Calculated properties

## TiSr$_{3}$Ba$_{3}$O$_{8}$ (C2/m)
WC results
remark: doubtful: it includes the strain energy of another functional's geometry
formation energy: -3.01 eV per atom

## Zn$_{3}$Cd$_{3}$S$_{4}$Se$_{2}$ (P$\bar{4}$m2), neutral Se vacancy defect, 24-atom supercell, referenced to the pure elements
PET-OMat-S (machine-learned potential) results
formation energy: 2.66 eV

## MnCr$_{5}$ (Cmmm)
GGA-PBEsol results
volume: 11.0 Å³ per atom

## Gd2Si2O7 (P21/c), (010) surface, 11.0 Å film
GGA-PBEsol results
largest spin moment on one atom: 6.857 μB

## HgPdTl$_{2}$Cl$_{6}$(010) surface (C2/m), film 10.2 angstroms in thickness
DFT-LDA results
remark: doubtful: it includes the strain energy of another functional's geometry
surface energy: 0.21 J/m²

## stannite Cu2CdSiTe4 (I-42m), Zn substituting for Cd, 1 in 4
HSE results
calculated widest gap near the Fermi level: 1.171 eV
calculated gap between filled and empty levels: 1.171 eV

## TiO$_{2}$-II
GGA-PBEsol results
calculated widest gap near the Fermi level: 2.660 eV
calculated gap between filled and empty levels: 2.660 eV
measured: TiO2 (Pbcn): optical gap 3.18 eV (nanostructure, roughly, taken as an indirect gap, at an unstated temperature, by EELS and diffuse reflectance, on a nanocrystalline powder)

## VGdO$_{4}$ (I4$_{1}$/a)
HSE12s results
calculated band gap: 4.68 eV

## SnTiHf$_{2}$Te$_{8}$ (P2/m)
rev-vdW-DF2 results
volume: 30.1 Å³ per atom

## CaAl2O4 (P21/m), Sc substituting for Ca, 1 in 4
r²SCAN results
substitution energy: 1.64 eV

## Ir$_{2}$BaBAs(100) surface (I4mm), film 6.0 angstroms in thickness
HSE results
calculated band gap: 0.00 eV

## Ru2CoNi2Al3 (R3m), neutral Ni-on-Co antisite, 32-atom cell
GGA-PBEsol results
density of states within about 0.4 eV of the Fermi level: 0.740 states/eV per atom
spin polarisation near the Fermi level: -32.04 %
net spin moment of the cell: 8.574 μB
largest spin moment on one atom: 1.709 μB

## BaAuGe (P63/mmc), neutral Au-on-Ge antisite, 24-atom cell
r²SCAN results
mean outward shift of the defect site's first shell of neighbours: 0.202 Å
largest shift of a host atom: 0.202 Å

## RhTa$_{5}$ (Cmmm)
r²SCAN results
formation energy: -0.21 eV per atom

## Al$_{3}$Rh$_{2}$Nb, (110)-oriented film, ≈8-Å-thick layer with the outermost Al substituted by Cu, indices in the ordered crystal's lattice basis
r²SCAN results
work function: 4.52 eV

## Li2BaSiSTeSe2 (Cm)
GGA-PBEsol results
mean distance from Se to its nearest neighbour: 2.287 Å
mean distance from Te to its nearest neighbour: 2.510 Å

## WIn$_{2}$Ba$_{3}$O$_{9}$ (P$\bar{3}$m1), neutral antisite In on the Ba sublattice (site 2 of 2), 45-atom host supercell
r²SCAN results
mean outward shift of the defect site's first shell of neighbours: 0.005 Å
largest shift of a host atom: 0.161 Å

## CuLaCaSSe$_{2}$ (Cmcm), neutral La vacancy defect, 36-atom supercell, referenced to the pure elements
MACE-MPA-0 (machine-learned potential) results
formation energy: 5.09 eV

## FeBe$_{12}$ (I4/mmm), neutral Fe vacancy defect, 52-atom supercell, Be-rich conditions
WC results
remark: doubtful: it includes the strain energy of another functional's geometry
formation energy: 2.44 eV

## Ti$_{4}$C$_{3}$Bi (R$\bar{3}$m)
MACE-MPA-0 (machine-learned potential) results
remark: doubtful: the cell is unstable against strain in DFT
bulk modulus: 204 GPa

## CdCN$_{2}$ (R$\bar{3}$m), Zn atom occupying a Cd lattice site, substitution level 1/8
HSE results
calculated widest gap near the Fermi level: 3.420 eV
calculated gap between filled and empty levels: 3.420 eV

## Zn$_{2}$Y$_{2}$Ca(101) surface (P4/mbm), film 11.8 angstroms in thickness
r2SCAN+rVV10 results
density of states within about 0.2 eV of the Fermi level: 1.083 states/eV per atom

## Ag$_{2}$BaBSe$_{4}$ (I$\bar{4}$2m)
HSE results
density of states within about 0.4 eV of the Fermi level: 0.293 states/eV per atom

## Ga$_{2}$AuPt(110) surface (Pmc2$_{1}$), film 9.3 angstroms in thickness
SevenNet-0 (machine-learned potential) results
surface energy: 0.67 J/m²